First-principles data

| Compound | Symmetry | System | lab value | Functional | Remark | Volume [Å³ per atom] |
|---|---|---|---|---|---|---|
| EuMn$_{2}$P$_{2}$ | P-3m1, No. 164 | - | - | r²SCAN | doubtful | 21 |
| NbSnS$_{4}$ | P2/m, No. 10 | - | - | optPBE-vdW | - | 23 |
| CaTaN$_{2}$ | R-3m, No. 166 | - | - | PET-OMat-S (machine-learned potential) | - | 12 |
| SbGaN$_{2}$ | R3m, No. 160 | - | - | r²SCAN | doubtful: it relaxed to a cell whose proportions differ from the given one's by over 8% | 16 |
| Zn$_{3}$Al | Cmmm, No. 65 | - | - | PBEsol | - | 15 |
| KBiTi$_{2}$O$_{6}$ | P4mm, No. 99 | - | - | PBEsol | - | 12 |
| AgAuCl$_{4}$ | C2/c, No. 15 | - | volume 24.88 Å³/atom (diffraction) | r2SCAN+D3(BJ)-ATM+SOC | - | 25 |
| LaSeF | P6$_{3}$mc, No. 186 | - | - | SCAN | - | 25 |
| AgF2 | P21/c | - | AgF2 (Pbca): volume 13.80 Å³/atom (diffraction) | r²SCAN | - | 15 |
| La3SnC | I4mm | - | - | SG4 | - | 27 |
| Sn$_{3}$HgPb$_{2}$S$_{6}$ | P-31m, No. 162 | - | - | PET-MAD-S 1.6 (machine-learned potential) | - | 25 |
| PtB | P4/nmm, No. 129 | - | PtB (P63/mmc): volume 9.91 Å³/atom (diffraction) | rSCAN | - | 12 |
| RbSbTe$_{2}$ | R-3m, No. 166 | - | - | HSE06 | - | 37 |
| Cd$_{4}$S$_{3}$Se | I4/mmm, No. 139 | - | - | PBEsol | - | 20 |
| TeO3 | Pnnm | - | TeO3 (R-3c): volume 11.35 Å³/atom (diffraction) | optPBE-vdW | - | 12 |
| SrAg$_{2}$SiSTe$_{3}$ | Cm, No. 8 | - | - | PBEsol | - | 28 |
| NaLiGa$_{2}$Te$_{4}$ | I-4, No. 82 | - | - | PET-OMAD-S+D3(BJ) (machine-learned potential) | - | 30 |
| Cs$_{3}$KPb$_{4}$O$_{6}$ | R3, No. 146 | - | - | r²SCAN | - | 26 |
| MgTi$_{2}$Au$_{3}$ | P4/mmm, No. 123 | - | - | PBEsol | - | 17 |
| Li$_{3}$Ti$_{3}$Ir$_{3}$SnSi$_{2}$ | Imm2, No. 44 | - | - | AM05 | - | 14 |
| CrCu$_{4}$ | C2/m, No. 12 | - | - | PBEsol | - | 11 |
| CoPdCu2N | P4/mmm | -1.5% biaxial strain in the (001) plane | - | PET-OMat-S (machine-learned potential) | - | 11 |
| ZnAsS$_{3}$ | C2/m, No. 12 | - | - | rVV10 | - | 22 |
| PtAu | R-3m, No. 166 | - | - | LDA | - | 16 |
| Sn$_{2}$Ge$_{3}$SSe$_{4}$ | R3m, No. 160 | - | - | PET-OMat-S (machine-learned potential) | - | 25 |
| BaPdS$_{2}$O$_{6}$ | C2/c, No. 15 | - | - | r²SCAN | - | 16 |
| Mg2Zn2S3Se | Cmm2 | - | - | PBEsol | - | 22 |
| CsSbCl$_{6}$ | R-3, No. 148 | biaxially strained by +1.2% in the (0001) plane | - | r2SCAN+D3(BJ)-ATM | - | 30 |
| Ag$_{2}$PbS$_{3}$ | Cmc2$_{1}$, No. 36 | - | - | PBEsol | - | 25 |
| MgCdZr$_{2}$Zn$_{2}$ | Imma, No. 74 | - | - | r²SCAN | - | 19 |
| BaAg$_{2}$Ge$_{3}$ | P6/mmm, No. 191 | - | - | HSE06 | - | 22 |
| MoP$_{2}$ | C2/m, No. 12 | biaxially strained by -3% in the (001) plane | - | r2SCAN+D3(BJ) | - | 14 |